Calculated properties

Crystal & Symmetry & System & Functional & Remark & top zone-centre optical mode [cm⁻¹] & experiment \\
\hline
ordered Ga$_{0.5}$Al$_{0.5}$P$_{0.5}$Sb$_{0.5}$ & Pmm2, No. 25 & - & PBE & without LO-TO splitting & 382 & - \\
In$_3$Lu & Pm-3m, No. 221 & in the LaIn$_3$ lattice & vdW-DF-cx & without LO-TO splitting & 108 & - \\
SnCeO$_4$ & C2/c, No. 15 & - & SevenNet-0 (machine-learned potential) & without LO-TO splitting & 615 & - \\
ZnSiBi$_2$ & P3m1, No. 156 & - & PET-MAD-S 1.6 (machine-learned potential) & without LO-TO splitting & 332 & - \\
LaB6 & Pm-3m & at 10 GPa & PBE & without LO-TO splitting & 1353 & LaB6 (Pm-3m) at ambient pressure: highest zone-centre phonon 1234 cm⁻¹ (powder, Raman scattering) \\
FeTa$_4$Te$_4$Se$_4$ & F-43m, No. 216 & - & MACE-MPA-0 (machine-learned potential) & not the ground state; without LO-TO splitting & 225 & - \\
IrCo3Si4 & R3 & -1% uniaxial strain along [0001] & GFN1-xTB (tight binding) & without LO-TO splitting & 395 & - \\
half-Heusler yttrium platinum antimonide & - & - & PW91 & without LO-TO splitting & 174 & - \\
Ga3AlAs4 & P-4m2 & +2% biaxial strain in the (001) plane, other dimensions held & PBEsol & without LO-TO splitting & 358 & - \\
rock-salt niobium mononitride & - & at 4 gigapascals & rVV10 & without LO-TO splitting & 379 & - \\
InCuLiS$_3$ & Imm2, No. 44 & - & PET-MAD-S 1.6 (machine-learned potential) & without LO-TO splitting & 385 & - \\
ordered Ba$_{0.5}$Ca$_{0.5}$ZrO$_3$ & I-42m, No. 121 & - & MACE-MPA-0 (machine-learned potential) & without LO-TO splitting & 745 & - \\
BiSbSTe$_2$ & R3m, No. 160 & - & PBE+D3(BJ) & without LO-TO splitting & 203 & - \\
ReSSe & - & two-dimensional (2D) nanosheet & MACE-MPA-0 (machine-learned potential) & without LO-TO splitting & 298 & - \\
Pb$_3$P$_2$As$_4$I$_4$ & P3m1, No. 156 & - & PET-OMAD-S (machine-learned potential) & without LO-TO splitting & 404 & - \\
AlIn$_2$ScO$_6$ & R3, No. 146 & - & MACE-MPA-0 (machine-learned potential) & without LO-TO splitting & 616 & - \\
Nb$_2$W$_3$ & Fmmm, No. 69 & - & PET-OMAD-S (machine-learned potential) & without LO-TO splitting & 205 & - \\
Zn4SeTe3 & P-4m2 & - & PBEsol & without LO-TO splitting & 209 & - \\
B3 zinc(II) oxide & - & (111) biaxial strain, ε = +1% & PBEsol+D3(BJ) & without LO-TO splitting & 422 & ZnO (P63mc): highest zone-centre phonon 552 cm⁻¹ (the silent B1 mode, at 10 K, by inelastic neutron scattering, on a single crystal) \\
YRbS$_2$ & R-3m, No. 166 & +2% biaxial (11-20) strain at constant perpendicular cell length & PBEsol & without LO-TO splitting & 261 & - \\
Pd$_5$CoFe$_6$ & P4/mmm, No. 123 & - & EAM (force field) & without LO-TO splitting & 251 & - \\
ScGaN2 & P4/mmm & on the lattice of ScInN2 & LDA & without LO-TO splitting & 450 & - \\
CdZnS2 & R3m & - & MACE-MPA-0 (machine-learned potential) & without LO-TO splitting & 305 & - \\
InGaAl2N4 & P3m1 & - & r2SCAN & without LO-TO splitting & 823 & - \\
Mg2PdZn & P4/mmm & -0.5% uniaxial strain along [001] & PET-OMat-S (machine-learned potential) & without LO-TO splitting & 280 & - \\
NbTi$_3$Si$_2$Ge$_2$ & Pmmm, No. 47 & - & PET-OMAD-S (machine-learned potential) & without LO-TO splitting & 372 & - \\
ordered W$_{0.75}$Mo$_{0.25}$Ge$_{0.25}$Si$_{1.75}$ & Cm, No. 8 & - & PET-MAD-S 1.6 (machine-learned potential) & without LO-TO splitting & 437 & - \\
cadmium aluminum selenide & Fd-3m, No. 227 & - & PBE & without LO-TO splitting & 354 & - \\
ordered GaP$_{0.2}$As$_{0.8}$ & R3m, No. 160 & - & GFN1-xTB (tight binding) & without LO-TO splitting & 318 & - \\
ordered Ga$_{0.5}$In$_{0.5}$P$_{0.5}$Sb$_{0.5}$ & Pmm2, No. 25 & - & WC & without LO-TO splitting & 303 & - \\
TiSiC2 & P3m1 & - & PET-MAD-S 1.6 (machine-learned potential) & without LO-TO splitting & 870 & - \\
ordered In$_{0.5}$Ga$_{0.5}$S & P-6m2, No. 187 & - & optB88-vdW & without LO-TO splitting & 318 & - \\